Calculated properties

Crystal & Space group & Case & Method & Remark & Average volume per atom [Å³/atom] & experimental value \\
\hline
MgFeO₃ & R3̄, No. 148 & +3% biaxial strain in the (0001) plane & DFT-PBE & - & 10 & - \\
Zr₃As & P6₃/mmc, No. 194 & - & DFT-r2SCAN & - & 20 & - \\
Sr₂RuNbO₆ & C2/m, No. 12 & - & SevenNet-0 (machine-learned potential) & - & 13 & - \\
Li₅Fe₂V₅O₁₂ & C2, No. 5 & - & PBE+U & - & 10 & - \\
HfTaNbC₃ & P3m1, No. 156 & -2% uniaxial strain along [0001] & rev-vdW-DF2 & - & 11 & - \\
CoAlO₃ & R3̄, No. 148 & - & SevenNet-l3i5 (machine-learned potential) & - & 9 & - \\
InGa2N3 & Cm & -1% biaxial strain in the (100) plane & DFT-PBE & - & 13 & - \\
Sr₂TiRuO₆ & I4/m, No. 87 & - & DFT-PBEsol & - & 12 & - \\
ordered Cd₀.₈₇₅Zn₀.₁₂₅S & P3m1, No. 156 & +1.6% biaxial strain in the (11-20) plane & Stillinger-Weber (force field) & - & 25 & - \\
YAgO₂ & P6₃/mmc, No. 194 & - & MACE-MPA-0 (machine-learned potential) & - & 17 & - \\
Ta₂O₅ & Pmmn, No. 59 & +1.5% biaxial strain in the (001) plane & DFT-PBEsol & - & 14 & unstrained Ta2O5 (Pmmm): volume = 12.73 Å³/atom (diffraction) \\
HfWCSi & R3m, No. 160 & +1% uniaxial strain along [1-100] & MACE-MPA-0 (machine-learned potential) & - & 14 & - \\
Ga₃PAsSb & P3m1, No. 156 & - & PET-OMAD-S (machine-learned potential) & - & 24 & - \\
Ag₂CoAl & P3m1, No. 156 & at 2.5 GPa & EAM (force field) & - & 15 & - \\
TiO₂ & P4₂/nmc, No. 137 & - & r2SCAN+SOC & - & 10 & TiO2 (P42/mnm): volume = 10.38 Å³/atom (diffraction) \\
SnCaHf₂O₆ & Amm2, No. 38 & - & DFT-PBE & - & 14 & - \\
ScAlCO & R3m & at 20 GPa & PET-MAD-S 1.6 (machine-learned potential) & - & 12 & ScAlCO (R-3m) at ambient pressure: volume = 11.55 Å³/atom (293 K, diffraction) \\
VMoC & P3m1, No. 156 & +1% biaxial strain in the (11-20) plane & rev-vdW-DF2 & - & 12 & - \\
ZrNbCN & P4mm & +1.5% biaxial strain in the (001) plane & PET-OMAD-S (machine-learned potential) & - & 12 & - \\
ordered Sr₃Sn₀.₅Ge₀.₅O & Imm2, No. 44 & - & DFT-PBEsol & - & 26 & - \\
AlB2-type HfB2 & P6/mmm & - & PET-OMat-S (machine-learned potential) & - & 10 & volume = 9.90 Å³/atom (diffraction) \\
SrTiO₃ & Amm2, No. 38 & -3% uniaxial strain along [001] & DFT-PBEsol & - & 12 & unstrained SrTiO3 (Pm-3m): volume = 11.91 Å³/atom (diffraction) \\
AgCu3O2 & R-3m & - & vdW-DF-cx & - & 14 & - \\
NiAs-type PtSb & - & - & DFT-PBEsol & - & 21 & volume = 20.10 Å³/atom (diffraction) \\
Ge₅Si & P3m1, No. 156 & - & Tersoff (force field) & - & 22 & - \\
WC-type NbN & - & -3.6% biaxial strain in the (10-10) plane & DFT-PBE & - & 10 & unstrained NbN (P-6m2): volume = 10.44 Å³/atom (diffraction) \\
WPdSi & Pnma, No. 62 & +1% biaxial strain in the (001) plane & PET-MAD-S 1.6 (machine-learned potential) & doubtful: it relaxed to a cell whose proportions differ from the given one's by over 8% & 15 & - \\
Cs4As3Cl3 & Cm & - & PBE+D3 & - & 44 & - \\
MgPb₂S₂Se & Immm, No. 71 & -1.2% biaxial strain in the (001) plane & DFT (LDA) & - & 23 & - \\
CoCuGeSi & Pm & -1.6% uniaxial strain along [010] & DFT-PBEsol & - & 13 & - \\
PbSiO₃ & Pm3̄m, No. 221 & -0.8% biaxial strain in the (111) plane & DFT-PBE & - & 10 & unstrained PbSiO3 (P2/c): volume = 14.79 Å³/atom (diffraction) \\
ordered Sn₀.₅Ge₀.₂₅Si₀.₂₅ & P4̄m2, No. 115 & -1% uniaxial strain along [110] & DFT-r2SCAN & - & 28 & - \\